Calculated properties

Calculations on the (110) surface of MgPd5Ag4 [P4/mmm] (4.5 Å film) with r²SCAN+SOC (remark: doubtful: it includes the strain energy of another functional's geometry) yield a surface formation energy of 1.25 J/m^2. Calculations on a neutral Sr vacancy in SrAu2Al2 [P4/nmm] (40-atom cell) with hybrid DFT (HSE06) yield a near-Fermi-level density of states (DOS, window half-width ≈ 0.4 eV) of 0.418 states/eV per atom. With PET-OMat-S (machine-learned potential), we obtain for InCuPd2 [I4/mmm, #139] an elastic stiffness constant C44 of 65.42 GPa, a ν_VRH of 0.347, a longitudinal sound velocity vl (polycrystalline) of 4.362 km/s, a polycrystalline transverse sound velocity of 2.114 km/s and a Debye temperature from elastic constants of 282.5 K. Calculations on ZnSe [Cmc21, #36] with MACE-MPA-0 (machine-learned potential) yield a bulk modulus of 59 GPa. As measured, ZnSe (F-43m) has a bulk modulus of 64.9 GPa (polycrystal, ultrasonic pulse-echo overlap). With PET-OMat-S (machine-learned potential), we obtain for Mg substituting for Ag (Mg_Ag) (next to 6 Al and 3 Y) in AlAgY [P31m, #157] (1 of 9 replaced) a substitutional energy of 0.88 eV. With DFT (PBEsol), we obtain for a (110) slab of TiNaCs2Br6 [Fm-3m, #225] (film thickness 15.4 Å) an E_vac − EF of 4.06 eV. With HSE12s, we obtain for In substituting for Mg in MgTiZn [P4/nmm] (1 in 8) a near-Fermi-level density of states (DOS, window half-width ≈ 0.4 eV) of 0.538 states/eV per atom. With MACE-MPA-0 (machine-learned potential), we obtain for ordered InP0.8Sb0.2 [Imm2, #44] a wavenumber of the lowest-lying optical phonon at the Brillouin zone centre (negative if imaginary) of 42.68 1/cm.